DFT results

ordered AlP₀.₅As₀.₅ in P4̄m2, +2.4% isotropic strain within the (001) plane / GGA-PBE / energy relative to the unstrained cell 8.850 meV/atom / mean in-plane stress, positive in tension 2.614 GPa
ordered Ge₀.₂₅Si₀.₇₅O₂ in Cmmm, +0.5% isotropic strain within the (001) plane / GGA-PBEsol (remark: without LO-TO splitting) / highest zone-center phonon frequency 890 cm⁻¹
ordered Cd₀.₅Zn₀.₅Te in P4̄m2 / PET-MAD-S 1.6+D3(BJ) (machine-learned potential) / volume 31 Å³ per atom
NbP in P6̄m2 / GGA-PBE / density 6.424 g/cm³ / mean distance to the nearest neighbour 2.545 Å / lattice constant a 3.329 Å / lattice constant c 3.337 Å / mean distance from the Nb site to its 6 nearest neighbours 2.545 Å [experimental value: NbP (tetragonal, I41md): density 6.5 g/cm³ (298 K)]
Hg2SeTe in P-4m2 / MACE-MPA-0 (machine-learned potential) / lowest optical phonon at the zone centre (negative if imaginary) 20.56 cm⁻¹
Ag₂CuSn in Pm / PET-MAD-S 1.6 (machine-learned potential) / shear modulus (Hill average) 23.67 GPa / Young's modulus (Hill average) 65.29 GPa
Ti3NbC4 in P-43m, -1% uniaxial strain along [110] / GGA-PBE / density of states within about 0.2 eV of the Fermi level 0.400 states/eV per atom
Pt₂Ru₂GeSi₃ in Pm / WC (remark: doubtful: it includes the strain energy of another functional's geometry) / formation energy -0.6 eV per atom
bcc Pt / GGA-PBE / volume 16 Å³ per atom [experimental value: Pt (Fm-3m): volume 15.09 Å³/atom (diffraction)]
NaLiClBr in R3m, under 1 GPa pressure / GGA-PBE / change in volume -3.661 %
Sr2NiTeO6 in I4/m / PET-OMat-S (machine-learned potential) (remark: not the ground state) / volume 13 Å³ per atom [experimental value: Sr2NiTeO6 (C2/m): volume 12.34 Å³/atom (diffraction)]
Mg₃FeF₈ in Cmmm / PBEsol+U / net magnetic moment 0.3 μB per atom
InBSb₂ in P3m1, under 3 GPa pressure / r2SCAN+SOC / density of states within about 0.2 eV of the Fermi level 0.203 states/eV per atom / mean Fermi velocity 4.793 10⁵ m/s
TaNbP2 in Imm2 / PET-OMat-S (machine-learned potential) / shear modulus (Hill average) 111.4 GPa / Young's modulus (Hill average) 281.2 GPa / Poisson's ratio (Hill average) 0.262 / longitudinal speed of sound in a polycrystal 6.308 km/s / transverse speed of sound in a polycrystal 3.581 km/s / elastic Debye temperature 469.9 K
C54 TiGe₂, +0.75% strain applied along the [010] axis / GGA-PBEsol / volume 16 Å³ per atom [experimental value: unstrained TiGe2 (Fddd): volume 15.97 Å³/atom (diffraction)]
InScAl₂O₆ in I4̄2m / mBJ / hole mass (harmonic mean over directions) 1.323 m_e
Li3Cu2SbO6 in C2/m / PET-OMat-S (machine-learned potential) / lowest optical phonon at the zone centre (negative if imaginary) 71.43 cm⁻¹
Ga2Al3Sb2As3 in Cm / PET-OMat-S (machine-learned potential) / volume 26 Å³ per atom
EuNi₉As₅ in P6₃/mmc / PBE+U / volume 15 Å³ per atom
rock-salt LiCl in Fm-3m, +2.4% biaxial strain in the (110) plane, other dimensions held / GGA-PBEsol (remark: doubtful) / hole mass (harmonic mean over directions) 1.129 m_e
Sb₂SeTe₂, two-dimensional crystal / HSE06@PBE / calculated band gap 1.0 eV
HfTiSi₂O₈ in I4̄m2 / GGA-PBE / mean electron effective mass 3.27 electron masses
Ti₂RuFeO₆ in R3 / PET-OMat-S (machine-learned potential) / elastic constant C11 133.3 GPa / elastic constant C12 120.5 GPa / elastic constant C13 101.7 GPa / elastic constant C33 195.1 GPa / elastic constant C44 16.01 GPa
Co₂PtNiAs₂ in P6̄2m / r²SCAN (remark: doubtful: it includes the strain energy of another functional's geometry) / formation energy 0.0 eV per atom
GeO in Fm3̄m / MACE-MPA-0 (machine-learned potential) / shear modulus (Hill average) 37.46 GPa / Young's modulus (Hill average) 105.1 GPa / elastic constant C11 275.5 GPa / elastic constant C12 134.2 GPa / elastic constant C44 23.78 GPa / Poisson's ratio (Hill average) 0.403
antiperovskite Sc₃InC / MACE-MPA-0 (machine-learned potential) / shear modulus (Hill average) 82.75 GPa / Young's modulus (Hill average) 194.4 GPa / elastic constant C11 195.7 GPa / elastic constant C12 51.63 GPa / elastic constant C44 90.79 GPa / Poisson's ratio (Hill average) 0.175
ordered In₀.₆Ga₀.₄P in I4̄m2, +1.2% strain applied along the [100] axis / PET-MAD-S 1.6 (machine-learned potential) / energy relative to the unstrained cell 1.072 meV/atom / uniaxial stress, positive in tension 1.218 GPa
rock-salt ScN in Fm3̄m / GGA-PBEsol (remark: doubtful) / volume 11 Å³ per atom [experimental value: volume 10.94 Å³/atom (diffraction)]
wurtzite ZnS in P63mc, +2.4% shear strain between [11-20] and [1-100] / GGA-PBE / calculated smallest direct gap 2.025 eV [experimental value: unstrained ZnS (2H, P63mc): band gap 3.91 eV (2 K, gap at Gamma)]
SbBPAs in R3m / BLYP / density of states at the Fermi level 0.186 states/eV per atom / mean Fermi velocity 6.102 10⁵ m/s
SnGe₂SiO₈ in Cmm2 / GGA-PBEsol / lattice constant a 6.241 Å / lattice constant b 6.355 Å / lattice constant c 5.858 Å / density 6.004 g/cm³ / mean distance to the nearest neighbour 1.852 Å
ThPdSn in F4̄3m / AM05 / mean electron effective mass 0.23 electron masses